Compound, Symmetry, System, Theory, Result, experiment
LaScAgGa, -, "(110) surface slab, ≈13 Å thick, Ga → Al substitution at the outermost Ga sites", HSE06, computed band gap E_g 0.00 eV, -
rhombohedral LaAlO3, R-3c, "Nb substituting for Al, 1 in 8", LDA, computed maximum gap around the Fermi energy 3.282 eV; computed energy of the lowest unoccupied state relative to the highest occupied state 0.000 eV, "undoped LaAlO3 (R-3c): band gap = 5.6 eV (single crystal, optical measurement)"
orthorhombic Cd3Hg2SeTe4, "Imm2, no. 44", "(100) face, 6.8 Å thick film", vdW-DF3-opt2, "computed direct gap E_g,dir 0.876 eV", -
LaYMo2O8, I-4m2, -, r²SCAN, density ρ 4.976 g cm⁻³; average nearest-neighbor distance ⟨d_NN⟩ 1.921 angstrom; lattice parameter a 7.367 angstrom; lattice parameter c 6.737 angstrom; average nearest-neighbor distance around La (CN = 8) 2.491 angstrom; average nearest-neighbor distance around Y (CN = 8) 2.409 angstrom, -